DFT results

| Formula | Symmetry | System | lab value | Theory | Remark | Result |
|---|---|---|---|---|---|---|
| InGa3AsSb2P | Pm | - | - | PET-OMAD-S (machine-learned potential) | - | incompressibility 55 GPa |
| Y2B | R-3m | - | - | LAK | - | N(E) within ~0.2 eV of E_F 1.326 states/eV per atom; Fermi velocity averaged over the Fermi surface 1.881 10⁵ m/s |
| SrTeO4 | P2/c | - | - | DFT-PBEsol | - | static dielectric constant κ 11.8 |
| AgRbF6 | R-3m | under an applied pressure of 1.5 GPa | - | DFT-PBEsol | without LO-TO splitting | maximum zone-center phonon frequency (no LO-TO splitting) 625 1/cm |
| Na3Li3TePo2 | Imm2 | +2.25% uniaxial strain along [001], other dimensions held | - | hybrid DFT (HSE06) | - | calculated E_g 2.43 eV |
| SnCa2S3 | P-3m1 | - | - | PET-MAD-S 1.6 (machine-learned potential) | without LO-TO splitting | maximum zone-center phonon frequency (no LO-TO splitting) 313 1/cm |
| AlB2-type VB2 | - | - | formation enthalpy = -203.8 kJ/mol (hexagonal, 298 K) | hybrid DFT (HSE06) | doubtful: it includes the strain energy of another functional's geometry | formation energy -0.81 eV per atom |
| CuFr5O2Po | P4/mmm | - | - | r2SCAN+rVV10 | doubtful: the gap is so narrow that the bands may be inverted | electron effective mass 0.37 m_e |
| Al8YSr3 | P3m1 | in the Ca3YAl8 lattice | - | DFT (r2SCAN) | - | basal-plane resistivity due to electron-phonon scattering at 300 K 26.34 micro-ohm cm; phonon-induced electrical resistivity in the c direction at 300 K 26.17 micro-ohm cm; electron-phonon coupling strength λ 0.379; electronic MFP λ_e (T = 300 K) 6.926 nm |
| Co3RhRu2Ta2 | C2/m | - | - | PET-OMat-S (machine-learned potential) | - | formation energy -0.23 eV per atom |
| Ge6SiC | P3m1 | - | - | DFT (r2SCAN) | - | atomic volume 19.7 Å^3/atom |
| V2TaSiC4 | P3m1 | under an applied pressure of 4.5 GPa | - | DFT-PBEsol | - | atomic volume 11.3 Å^3/atom |
| In2SiGeO7 | P21 | - | - | DFT (r2SCAN) | - | formation energy -2.16 eV per atom |
| AlIn3P4 | P-43m | -1% uniaxial strain along [111] | AlIn3P4 (alloy, P63mc): band gap = 2.05 eV (nanostructure, 300 K, cathodoluminescence) | PBE0 | - | calculated minimum direct energy gap 2.688 eV |
| Na3KSe2 | P-4m2 | - | - | HLE16 | - | calculated minimum direct energy gap 3.667 eV |
| Sn3GeS2Se6 | P3m1 | -1.6% equibiaxial strain in (0001) | - | MACE-MPA-0+D3(BJ) (machine-learned potential) | - | strain energy 5.149 meV/atom; average in-plane stress (tensile positive) -2.240 GPa |